First-principles data

Q: What does DFT-r2SCAN give for a (10-11)-oriented surface of CaSn2Bi2 (R-3m) (7.7 Å film)?
A: The work function is 4.23 eV.

Task: estimate the DFT-PBEsol result for a (001)-oriented surface of CoNi2 (I41/amd) (20.7 Å film).
Answer: work function 4.92 eV

Task: estimate the r2SCAN+SOC result for the (010) surface of CaIr2B2 (Fddd) (4.6 Å film).
Answer: work function 4.28 eV

Q: What does DFT-HSE06 give for the (110) surface of TaRh2Ga (P4/mmm) (6.1 Å film)?
A: The work function is 4.48 eV.

Task: estimate the DFT-PBEsol result for a (010)-oriented surface of CoNiGe2 (Pmn21) (15.9 Å film).
Answer: work function 4.74 eV

Task: estimate the WC result for the (110) surface of MgRhPdZn (F-43m) (8.6 Å film) (remark: doubtful).
Answer: work function 4.44 eV

Q: What does DFT-r2SCAN give for a (010)-oriented surface of InPd4Sb3 (Imm2) (11.2 Å film) (remark: doubtful: the cells may differ in a second way, such as a distortion that only some of them made, so their differences needn't come from the stated change)?
A: The work function is 4.98 eV.

Task: estimate the N12 result for a (100)-oriented surface of La2Rh2In3 (C2/m) (9.4 Å film).
Answer: work function 2.92 eV

Task: estimate the DFT-PBEsol result for a (11-20)-oriented surface of BaSr2Mg2In2 (R-3m) (10.4 Å film).
Answer: work function 3.11 eV

Q: What does DFT-r2SCAN give for the (010) surface of MoRuAl4 (Cmmm) (8.5 Å film)?
A: The work function is 3.87 eV.

Task: estimate the HSE12+SOC result for a (100)-oriented surface of CaCuPtGe2 (I-4m2) (8.4 Å film).
Answer: work function 4.00 eV

Task: estimate the DFT-HSE06 result for a (100)-oriented surface of LaPd2SbP (P4/nmm) (4.5 Å film).
Answer: work function 4.44 eV

Task: estimate the DFT-r2SCAN result for the (001) surface of Y2C (Fd-3m) (10.2 Å film).
Answer: work function 2.82 eV
When Y2C (R-3m) is measured, the work function is 2.9 eV (polycrystal, photoelectron spectroscopy).

Task: estimate the DFT-HSE06 result for a (010)-oriented surface of VNiGe (P21/m) (4.0 Å film).
Answer: work function 4.67 eV

Task: estimate the DFT-r2SCAN result for a (001) film of Ti4CSb2 (about 14 Å thick (on the ordered crystal's own axes)).
Answer: work function 3.68 eV

Q: What does BEEF-vdW give for the (100) surface of Rb2NiAs2 (Cmcm) (6.8 Å film)?
A: The work function is 2.14 eV.

Task: estimate the DFT-PBEsol result for the (110) surface of RuIr (I41/amd) (5.4 Å film).
Answer: work function 4.88 eV

Q: What does r2SCAN+SOC give for a (001)-oriented surface of Pt4AuSn (P21/m) (6.9 Å film)?
A: The work function is 5.16 eV.

Task: estimate the DFT-HSE06 result for a (11-20)-oriented film of IrB (about 14 Å thick, with Rh for the outermost Ir).
Answer: work function 5.11 eV

Task: estimate the DFT-HSE06 result for the (001) surface of MoCoGe (Pnma) (3.5 Å film) (remark: doubtful).
Answer: work function 4.49 eV

Q: What does r2SCAN+D3(BJ)-ATM give for neutral antisite Cl on the Se sublattice (Cl_Se) in a sheet of ScSeCl (36-atom cell)?
A: The work function is 4.57 eV.

Q: What does DFT-PBEsol give for a (11-20)-oriented surface of Ru5Co2 (R-3m) (5.3 Å film)?
A: The work function is 4.60 eV.

Task: estimate the BEEF-vdW result for a (11-20)-oriented surface of LaPt4CuGa2 (R-3m) (4.2 Å film).
Answer: work function 4.71 eV

Q: What does MVS give for a (110)-oriented surface of B2 ZrCo (13.3 Å film) (remark: not the ground state)?
A: The work function is 3.90 eV.

Q: What does DFT-HSE06 give for a (010)-oriented surface of Pd3Sb2 (Ibam) (10.9 Å film)?
A: The work function is 4.59 eV.

Task: estimate the DFT-PBEsol result for a (001)-oriented film of ScHfAg (about 12 Å thick ({001} on the underlying tetragonal axes), with Li for the outermost Sc).
Answer: work function 3.68 eV

Task: estimate the DFT-r2SCAN result for a (10-10)-oriented surface of CaMgPt2Al2 (P-3m1) (7.6 Å film).
Answer: work function 4.29 eV

Task: estimate the DFT-HSE06 result for a (100) film of SrIrNiSb2 (about 11 Å thick (on the ordered crystal's own axes)).
Answer: work function 4.07 eV

Task: estimate the DFT-r2SCAN result for a (101)-oriented film of Cu2Al5 (about 8 Å thick).
Answer: work function 4.08 eV

Task: estimate the DFT-r2SCAN result for a (110) film of MnPd4Cu4 (about 11 Å thick (on the ordered crystal's own axes)).
Answer: work function 4.80 eV

Task: estimate the DFT-HSE06 result for a (100)-oriented film of Pd7Cu5 (about 7 Å thick ({10-10} on the underlying hexagonal axes), with Ni for the outermost Cu).
Answer: work function 4.82 eV

Q: What does DFT-HSE06 give for a (100)-oriented surface of Ca2LaIr (Pnma) (3.8 Å film)?
A: The work function is 2.63 eV.